rock salt RbCl (#225) by DFT-r2SCAN => V/N 36.0 Å³ per atom [observed: volume 35.60 Å³/atom (diffraction)]
rhombohedral Bi2RuFeO6 (#146) by DFT-PBEsol => V/N 12.1 Å³ per atom
tetragonal ZrSi5N8 (#82) by GFN1-xTB (tight binding) => V/N 11.0 Å³ per atom
tetragonal BaSrRu2O6 (#123), (100) plane strained biaxially by -1.5% by DFT-PBEsol => V/N 12.1 Å³ per atom
monoclinic CdHg5Te6 (#5) by DFT (LDA) => V/N 29.0 Å³ per atom
orthorhombic CsLaAl2Ge2 (#25), (001) plane strained biaxially by -1.2% by DFT-PBE => V/N 27.6 Å³ per atom
monoclinic ScBiO3 (#8) by SevenNet-l3i5 (machine-learned potential) => V/N 14.4 Å³ per atom [observed: ScBiO3 (C2): volume 13.73 Å³/atom (diffraction)]
tetragonal HfWS5 (#107), under an applied pressure of 1 GPa by DFT-PBE => V/N 34.3 Å³ per atom
triclinic Ba3B6Ge2O16 (#2), (001) plane strained biaxially by +2% by DFT-PBEsol => V/N 12.2 Å³ per atom [observed: unstrained Ba3B6Ge2O16 (P-1): volume 11.74 Å³/atom (293 K, diffraction)]
Pb2ZrSnO6 (P4/mmm) by DFT-PBEsol => V/N 13.9 Å³ per atom
Cs2SnGeI6 (P4/m) by DFT-PBE => V/N 46.2 Å³ per atom
orthorhombic Al4PSb3 (#25) by MACE-MPA-0+D3(BJ) (machine-learned potential) => V/N 26.3 Å³ per atom
trigonal Ti2VIr3 (#156), under an applied pressure of 6 GPa by SevenNet-0 (machine-learned potential) => V/N 14.5 Å³ per atom
GaP by PBE+D3(BJ) => V/N 20.4 Å³ per atom [observed: volume 20.24 Å³/atom (diffraction)]
tetragonal Al2Pt (#140) by DFT-r2SCAN => V/N 16.0 Å³ per atom [observed: Al2Pt (Fm-3m): volume 17.20 Å³/atom (diffraction)]
orthorhombic CsAuSe (#63), (001) plane strained biaxially by +2.25% by DFT-r2SCAN => V/N 38.0 Å³ per atom [observed: unstrained CsAuSe (Cmcm): volume 35.34 Å³/atom (diffraction)]